Calculated properties

cubic MnZn$_4$ intermetallic (Im-3m) by WC (remark: not the ground state) → calculated band gap 0.00 eV
SnGeSi14 (P-42m) by GFN1-xTB (tight binding) (remark: doubtful: the gap is so narrow that the bands may be crossed or inverted) → calculated band gap 0.06 eV
trigonal titanium tin sulfide (TiSnS$_4$) (P3m1), -2.25% axial strain in the [11-20] direction by GW (G₀W₀@PBE) → calculated band gap 1.09 eV
hexagonal WS$_2$ (tungsten(IV) sulfide) (P6$_3$/mmc), biaxially strained by +1.5% in the (0001) plane by DFT-LDA → calculated band gap 0.80 eV; vs measured: unstrained WS2 (layer-type, P63/mmc): band gap = 1.35 eV
wurtzite carborundum, strained +2.25% in shear between [0001] and [1-100] by GFN1-xTB (tight binding) → calculated band gap 2.67 eV; vs measured: unstrained SiC (2H, P63mc): band gap = 3.3 eV
tetragonal ordered AlP$_{0.25}$Sb$_{0.75}$ (P-4m2) by DFT (PBE) → calculated band gap 0.81 eV
Te3MoO12 (Im-3m) by HSE06@PBE → calculated band gap 2.01 eV
hcp elemental cadmium, under an applied pressure of 1.5 GPa by DFT-LDA → calculated band gap 0.00 eV; vs measured: Cd (P63/mmc) at ambient pressure: band gap = 0 eV (a metal, no gap)
tetragonal ordered PbZr$_{0.5}$Ti$_{0.5}$O$_3$ (P4mm) by PBEsol+U → calculated band gap 2.17 eV
tetragonal calcium zirconium tin oxide (Ca$_2$ZrSnO$_6$) (P4/mmm) by GW (G₀W₀@PBE) → calculated band gap 4.06 eV
trigonal ordered W$_{0.5}$Mo$_{0.5}$S$_{1.5}$Se$_{0.5}$ (P3m1), biaxially strained by -1.5% in the (0001) plane by GW (G₀W₀@PBE) (remark: doubtful) → calculated band gap 1.22 eV
LiV$_2$O$_4$ spinel, biaxially strained by +0.75% in the (001) plane by r2SCAN meta-GGA → calculated band gap 0.00 eV
Zn4Te3S (P-43m), -2.4% biaxial strain in the (001) plane by PBE+D3(BJ) → calculated band gap 1.05 eV
trigonal ordered ZnS$_{0.5}$Se$_{0.5}$ (P3m1) by HSE06@PBE → calculated band gap 2.57 eV
rock-salt magnesium selenide by DFT (PBEsol) → calculated band gap 1.77 eV; vs measured: MgSe (zinc blende, F-43m): band gap = 4.05 eV (300 K)
monoclinic ordered SnPbS$_{0.5}$Se$_{1.5}$ (Pm) by GLLB-SC → calculated band gap 1.43 eV
CrZrCN (R3m), -1.5% biaxial strain in the (0001) plane by DFT-LDA (remark: not the ground state) → calculated band gap 0.00 eV
rhombohedral lead mercury sulfide (PbHgS$_2$) (R3m), under an applied pressure of 6 GPa by HSE06@PBE → calculated band gap 0.75 eV
hexagonal MgHfHg$_6$ intermetallic (P-6m2), -2.25% axial strain in the [0001] direction by PW91 → calculated band gap 0.00 eV
cubic InN (indium mononitride) (F-43m), +2% axial strain in the [111] direction by HSEsol → calculated band gap 0.26 eV; vs measured: unstrained InN (zincblende, F-43m): band gap = 0.61 eV (direct)
cubic perovskite calcium hafnium oxide (Pm-3m), under an applied pressure of 9 GPa by HSE06@PBE → calculated band gap 5.65 eV
cubic ordered Ta$_{0.5}$Nb$_{0.5}$ (Pm-3m), under an applied pressure of 4 GPa by LAK → calculated band gap 0.00 eV
Re4S2Se3Te3 (P3m1) by HSEsol → calculated band gap 0.00 eV
cubic BaTiO3 (Pm-3m) by GW (G₀W₀@PBE) → calculated band gap 3.02 eV; vs measured: band gap = 3.41 eV (thermal gap from high-temperature equilibrium conductivity (above 600 C), conductivity minimum vs PO2)